Calculated properties

With HSE03, we obtain for AgFeF4 in Cmmm, #65 a magnetization M of 0.0 Bohr magnetons per atom.
When AlF3 (R-3c) is measured, the band gap is 11.0 eV (approximate value). With PBE0, we obtain for alpha-aluminum fluoride a computed energy gap of 10.7 eV.
Calculations on PdNiSi2 in Pmm2, #25 (uniaxially strained by -1.5% along [001]) with DFT-PBE (remark: doubtful) yield a near-Fermi-level density of states (DOS, window half-width ≈ 0.4 eV) of 0.287 states/eV per atom, an energy relative to the unstrained structure of 2.086 meV/atom and a stress along the uniaxial loading direction (positive for tension) of -3.715 GPa.
Experiment gives SbI3 (R-3) a volume of 42.20 Å³/atom (diffraction). With r2SCAN+D3(BJ), we obtain for antimony triiodide (SbI3) in P6_3, #173 a V/N of 44 Å3/atom.
With DFT (r2SCAN), we obtain for barium aluminum tantalate (Ba2AlTaO6) in P4/mmm, #123 (with the lattice vectors of Sr2AlTaO6) (remark: doubtful) an electron effective mass of 0.42 mₑ.
Calculations on PbGe5 in P2_1, #4 with DFT (LDA) (remark: doubtful: the k-points may have missed a band edge, or a crossing of bands) yield a computed minimum direct band gap of 0.839 eV.
With DFT-PBEsol, we obtain for Hf2ZrCN2 in P-3m1, #164 (uniaxially strained by +2% along [0001]) a lattice parameter a of 3.203 Å, a unit-cell parameter c of 8.041 Å, a mass per unit volume of 11.34 g/cm^3, a mean nearest-neighbour (NN) spacing of 2.281 Å, a shortest bond length from N to its first coordination sphere of 2.281 Å and a maximum first-shell N–neighbour separation r_max of 2.295 Å.
With PBE0@PBE, we obtain for Sr2ZrSnO6 in I4/m, #87 a computed energy gap of 6.8 eV.